DFT results

Experiment gives MgZnO2 (alloy, P63mc) a band gap of 4.5 eV (film).
Q: What does hybrid DFT (HSE06) give for MgZnO2 (space group P3m1)?
A: The calculated band gap is 3.40 eV.

Experimentally, W0.5Mo0.5SSe (alloy, P63/mmc) has an optical gap of 1.74 eV (nanostructure, UV-Vis absorbance).
Task: estimate the GLLB-SC result for a two-dimensional structure of ordered W₀.₅Mo₀.₅SSe (space group Cm, No. 8) (1L).
Answer: calculated band gap 2.15 eV

Q: What does rev-vdW-DF2 give for the neutral Hᵢ defect in ordered W₀.₂₅Mo₀.₇₅Se₁.₂₅Te₀.₇₅ (space group P3m1, No. 156) (36-atom supercell, referenced to the pure elements)?
A: The energy of formation is 0.79 eV.

Q: What does DFT-PBE give for the (001) surface of intermetallic Nb₃Mo₄ (space group C2/m, No. 12) (21.3-Å-thick slab)?
A: The near-Fermi-level density of states (DOS, window half-width ≈ 0.2 eV) is 0.735 states/eV per atom.

Task: estimate the DFT (LDA) result for the (101) surface of CuO (space group P42/mmc) (10.1 Å film).
Answer: near-Fermi-level density of states (DOS, window half-width ≈ 0.2 eV) 0.620 states/eV per atom

In the lab, MnAlGe (P4/nmm) shows an ordered moment of 1.7 μB (Cu2Sb type, for Mn, M(I) site).
Q: What does DFT (LDA) give for C38-type manganese aluminum germanide?
A: The near-Fermi-level density of states (DOS, window half-width ≈ 0.4 eV) is 0.596 states/eV per atom, the spin polarization near EF is -29.63 % and the maximum local spin moment is 1.921 μB.

Q: What does PET-OMat-S (machine-learned potential) give for the (101) surface of dicobalt boride (space group I4/mcm, No. 140) (8.1-Å-thick slab)?
A: The surface energy per unit area is 2.67 J m⁻².

Task: estimate the DFT (LDA) result for the (100) surface of chromium boride (Cr₃B₄) (space group Immm, No. 71) (7.3-Å-thick slab) (remark: doubtful).
Answer: near-Fermi-level density of states (DOS, window half-width ≈ 0.2 eV) 0.771 states/eV per atom

In the lab, RbCl (Fm-3m) shows an electron affinity of 0.5 eV (film, photoelectric yield with synchrotron radiation).
Task: estimate the DFT-PBE result for the (001) surface of rock-salt rubidium chloride (space group Fm-3m, No. 225) (6.7-Å-thick slab).
Answer: electron affinity (EA) 1.31 eV

Q: What does DFT (LDA) give for lead zirconium tin oxide (Pb₂ZrSnO₆) (space group P4mm, No. 99)?
A: The cell volume per atom is 13.7 A^3/atom.

Task: estimate the PET-MAD-S 1.6 (machine-learned potential) result for Ga₃SbAs₂ (space group P3m1, No. 156).
Answer: cell volume per atom 24.8 A^3/atom

Q: What does DFT (r2SCAN) give for the (001) surface of SbTe₂I (space group Pmma, No. 51) (11.3-Å-thick slab)?
A: The workfunction is 5.06 eV.